Computed values

We ran HSE06 hybrid DFT on RbS3SiTl [C2/m, monoclinic] and found that its theoretical band gap is 3.4 eV. We ran r2SCAN meta-GGA on Li2Ni3Sb2 [R3m, rhombohedral] and found that its theoretical band gap is 0.0 eV. When cubic Mg3N2 is calculated with evGW0, the theoretical band gap is 3.4 eV. In experiments on it, the band gap is 2.8 eV. We ran HSE06 hybrid DFT on BiInS2 [P2_1/m, monoclinic] and found that its theoretical band gap is 0.2 eV. We ran r2SCAN+U on FeKO4P [P2_1/c, monoclinic] and found that its theoretical band gap is 3.1 eV. We ran HSE06 hybrid DFT on K2PdS2 [Immm] and found that its theoretical band gap is 2.2 eV. We ran GW (G0W0 from r2SCAN) on Cl2K4S [I4_1/amd, tetragonal] (start: r²SCAN) and found that its theoretical band gap is 4.7 eV. When ordered Cd0.875Zn0.125Te [F-43m, cubic] is calculated with r2SCAN+rVV10, the theoretical band gap is 1.2 eV. When Ba3O9Y4 [R32, rhombohedral] is calculated with HSE06 hybrid DFT, the theoretical band gap is 4.8 eV. As measured, Ba3O9Y4 (R3) has a band gap of 5.59 eV (powder, diffuse reflectance). When AlBa2InO5 [P6_3/mmc, hexagonal] is calculated with DD-r2SCANH with spin-orbit coupling, the theoretical band gap is 4.5 eV. When Cd5Te4Se [P3m1] (start: r²SCAN) is calculated with GW (G0W0 from r2SCAN), the theoretical band gap is 1.4 eV. Measurements on Cd5Te4Se (alloy, F-43m) find a band gap of 1.43 eV (photoluminescence). We ran HSE06 hybrid DFT on Ba3Lu4O9 [R3, rhombohedral] and found that its theoretical band gap is 5.0 eV. When it is measured, the band gap is 5.64 eV (powder, diffuse reflectance).